## PbHgS2 in P3m1
r2SCAN results
lattice constant a: 4.213 Å
lattice constant c: 7.947 Å
density: 6.414 g/cm³
mean distance to the nearest neighbour: 2.636 Å

## orthorhombic Ti5V3Si8 in Cmmm, #65, +3% uniaxial strain along [001]
r2SCAN results
longest distance from Si to its first shell of neighbours: 2.841 Å

## Li2Ni3AlO6 in C2
r2SCAN results
largest spin moment on one atom: 1.580 μB

## orthorhombic Ti2CrN3 in Immm, #71, +1.5% shear strain between [100] and [010]
PBE results
net moment: 0.33 μB per atom

## monoclinic Zn5S3Se2 in Cm, #8, +1% uniaxial strain along [001]
r2SCAN results
longest distance from S to its first shell of neighbours: 2.358 Å
mean transverse strain: -0.235 %

## AuIn2 in Fm-3m
r2SCAN results
volume: 23.7 Å³ per atom
expt.: volume 22.91 Å³/atom (diffraction)

## trigonal LaY2TiO6 in P3m1, #156
HSEsol results
theoretical band gap: 0.00 eV

## tetragonal YMo4N5 in P4/mmm, #123, +1.5% uniaxial strain along [001]
PBEsol results
volume: 17.6 Å³ per atom

## calcite-type zinc carbonate, +0.5% biaxial strain in the (0001) plane
PBEsol results
lowest optical phonon at the zone centre (negative if imaginary): 149.0 cm⁻¹
mean electronic relative permittivity: 3.489
long-wavelength refractive index (mean over directions): 1.868
birefringence (extraordinary less ordinary index): -0.260
expt.: unstrained ZnCO3 (R-3c): refractive index 1.7; unstrained ZnCO3 (smithsonite, R-3c): size of the birefringence 0.23 (at 589 nm)

## TiSiTe, freestanding sheet
PBEsol results
remark: without LO-TO splitting
top optical phonon: 365 cm⁻¹

## trigonal Cd3ZnS3Se in P3m1, #156
PBE results
bulk modulus: 54 GPa

## orthorhombic LaYAl2O6 in Imm2, #44, +5.4% shear strain between [001] and [100]
PBEsol results
remark: doubtful
shortest distance from La to its first shell of neighbours: 2.339 Å